Calculated properties

HSE gives cubic potassium aluminum fluoride KAlF₃ (No. 225) a calculated smallest direct gap of 4.47 eV.

r2SCAN+U gives monoclinic manganese vanadium oxide MnVO₄ (No. 12) a calculated smallest direct gap of 1.60 eV.

HSE gives trigonal ordered LiBa₀.₅Sr₀.₅Bi (No. 164) a calculated smallest direct gap of 1.16 eV.

HSE gives orthorhombic barium ruthenium oxide Ba₄Ru₃O₁₀ (No. 64) a calculated smallest direct gap of 1.59 eV.

HSE predicts that defect chalcopyrite CdIn2Se4 (I-4) has a calculated smallest direct gap of 1.87 eV. In the lab, it shows a smallest direct gap of 1.49 eV (β, absorption edge).

HSE predicts that LuCu5S4 (P2/m) has a calculated smallest direct gap of 2.30 eV.

HSE gives K3TeF (Pm-3m) a calculated smallest direct gap of 3.48 eV.

r²SCAN predicts that half-Heusler LiZnAs (F-43m) has a calculated smallest direct gap of 1.13 eV. Measurements on it find a band gap of 1.5 eV (direct).

HSE gives tetragonal InClF₂ (No. 136) a calculated smallest direct gap of 4.57 eV.

r²SCAN predicts that monoclinic lanthanum magnesium technetium oxide La₂MgTcO₆ (No. 14) has a calculated smallest direct gap of 1.70 eV.

r²SCAN gives Hf2SnO6 (P2/c) a calculated smallest direct gap of 4.22 eV.

HSE gives monoclinic lithium cobalt oxide LiCoO₂ (No. 12) a calculated smallest direct gap of 1.85 eV.

HSE predicts that orthorhombic uranium oxide UO₂ (No. 64) has a calculated smallest direct gap of 2.79 eV and a density of 11.04 g/cm3. Experimentally, UO2 (Fm-3m) has a band gap of 2.3 eV and a density of 10.9 g/cm³ (288 to 298 K).

HSE predicts that CoSe (F-43m) has a calculated smallest direct gap of 2.80 eV.

r2SCAN+D4 predicts that triclinic C₄H₆S₄ (No. 2) has a calculated smallest direct gap of 1.26 eV.

HSE gives monoclinic Na(HF)₂F·H₂O (No. 12) a calculated smallest direct gap of 7.97 eV.

HSE gives triclinic PHI₂ (No. 2) a calculated smallest direct gap of 2.69 eV.

HSE gives tetragonal silver aluminum sulfide AgAlS₂ (No. 115) a calculated smallest direct gap of 2.69 eV and a density of 3.87 g/cm3. In the lab, AgAlS2 (I-42d) shows a band gap of 3.13 eV (single crystal, room-temperature gap). In the lab, AgAlS2 (chalcopyrite, I-42d) shows a density of 3.94 g/cm³.

r²SCAN gives tetragonal lithium chromium oxide LiCrO₂ (No. 141) a calculated smallest direct gap of 2.43 eV.

HSE predicts that tetragonal perovskite RbCdCl₃ has a calculated smallest direct gap of 3.53 eV.

HSE predicts that monoclinic FePS (No. 14) has a calculated smallest direct gap of 1.61 eV.

HSE gives SrSnI4 (C2/m) a calculated smallest direct gap of 2.96 eV.

HSEsol gives orthorhombic cesium platinum antimonide Cs₂PtSb₂ (No. 63) a calculated smallest direct gap of 1.43 eV, a density of 6.14 g/cm3 and an E_hull (compound itself excluded from the hull) of -45 meV/atom.

r2SCAN+rVV10 gives orthorhombic Ba₂Cu₅O₆Br₂ (No. 44) a calculated smallest direct gap of 0.69 eV.